DFT results

PBE+D3 predicts that CaHBr in P4/nmm has a theoretical band gap of 3.9 eV. HSE06 gives a (100)-oriented film of MgZn2Te3 (about 11 Å thick ({110} on the underlying cubic axes)) a theoretical band gap of 2.8 eV. HSE06@PBE gives the wurtzite ZnS(11-20) surface in P6_3mc (5.7 Å film) a theoretical band gap of 4.0 eV. When bulk ZnS (2H, P63mc) is measured, the band gap is 3.91 eV (2 K, gap at Gamma). r²SCAN predicts that SnSi3 in R3m has a theoretical band gap of 0.4 eV. LDA gives the orthorhombic IrSi(001) surface (6.3 Å film) a theoretical band gap of 0.0 eV. optB86b-vdW gives the B-Ta2O5(001) surface in C2/c (13.4 Å film) a theoretical band gap of 2.8 eV. As measured, bulk Ta2O5 (phase not stated) has a band gap of 4.2 eV (300 K). r²SCAN gives a (111)-oriented film of Au (about 12 Å thick, with Ag for the outermost Au) a theoretical band gap of 0.0 eV. optB86b-vdW predicts that an ultrathin sheet of WSTe has a theoretical band gap of 1.3 eV. r²SCAN predicts that the (10-10) surface of η-MgZn2 in P63/mmc (13.4 Å film) has a theoretical band gap of 0.0 eV. In experiments on bulk MgZn2 (P63/mmc), the band gap is 0 eV (metallic, no gap). HSEsol gives the (11-20) surface of PbSnSeTe in R3m (6.6 Å film) a theoretical band gap of 0.6 eV. LDA predicts that the (010) surface of CaCd2C3N6 in C2/m (5.3 Å film) has a theoretical band gap of 2.4 eV. r²SCAN gives a (100) film of KMgBi (about 7 Å thick (on the ordered crystal's own axes)) a theoretical band gap of 0.7 eV. HSEsol predicts that zinc-blende SiGe has a theoretical band gap of 1.0 eV. Experiment gives Si0.5Ge0.5 (alloy, amorphous) an optical gap of 1.43 eV (film, hydrogenated a-Si,Ge:H, about 50 at.% Ge, magnetron sputtered, Tauc plot). r²SCAN gives the InScO3(11-20) surface in R3c (8.1 Å film) a theoretical band gap of 2.6 eV. vdW-DF-C09 gives a (001) film of Pt2GeSi (about 11 Å thick (on the ordered crystal's own axes), with C for the outermost Si) a theoretical band gap of 0.0 eV. GW (G0W0 from PBE) predicts that LiC in Immm has a theoretical band gap of 5.5 eV. revPBE+SOC gives the (11-20) face of niccolite (NiAs) (7.3 Å film) a theoretical band gap of 0.0 eV. In the lab, bulk NiAs (niccolite, P63/mmc) shows a band gap of 0 eV (metallic, no gap). GGA-PBEsol gives the Sc2TaNbO8(001) surface in Immm (6.8 Å film) a theoretical band gap of 3.1 eV. GGA-PBEsol predicts that cubic Laves phase LaPt2 has a theoretical band gap of 0.0 eV. When LaPt2 (Fd-3m) is measured, the band gap is 0 eV (a metal, no gap). HSE06@PBE gives a (100)-oriented film of Ga2O3 (about 12 Å thick, with Al for the outermost Ga) a theoretical band gap of 4.3 eV. HSE06@PBE predicts that an ultrathin sheet of MgSn3O4 has a theoretical band gap of 3.5 eV. HSE06@PBE gives the RbBr(110) surface in Pm-3m (16.8 Å film) a theoretical band gap of 5.0 eV. Experiment gives bulk RbBr (Fm-3m) a band gap of 7.5 eV (at an uncertain temperature). LDA predicts that MnZnBr4 in P2/m has a theoretical band gap of 1.1 eV. r²SCAN+D3(BJ) gives a sheet of NbS2Br2 in P-1 (2 layers) a theoretical band gap of 1.8 eV. HSE06@PBE gives the B1 LiCl(110) surface (8.9 Å film) a theoretical band gap of 6.3 eV. Measurements on bulk LiCl (rock salt, Fm-3m) find a band gap of 9.4 eV (mostly low-temperature values). r²SCAN gives the FeB-type TiB(010) surface (7.6 Å film) a theoretical band gap of 0.0 eV. Experiment gives bulk TiB (Pnma) a band gap of 0 eV (a metal, no gap). optB88-vdW gives the (100) surface of Si2CN4 in Aea2 (11.1 Å film) a theoretical band gap of 3.7 eV. GGA-PBEsol gives the Cs2BrI(110) surface in P4/mmm (12.4 Å film) a theoretical band gap of 3.7 eV. PBE+D3(BJ) gives CaMgF4 in Pmmn a theoretical band gap of 6.6 eV. PBE0@PBE predicts that the zinc-blende GaP(110) surface (11.5 Å film) has a theoretical band gap of 2.4 eV. Experiment gives bulk GaP (sphalerite, F-43m) a band gap of 2.24 eV (298 K). PBE0@PBE predicts that CsMgCl3 in P6_3/mmc has a theoretical band gap of 7.5 eV. Experimentally, it has a band gap of 8.5 eV. HSE06@PBE gives thortveitite-type In2Si2O7 a theoretical band gap of 4.7 eV.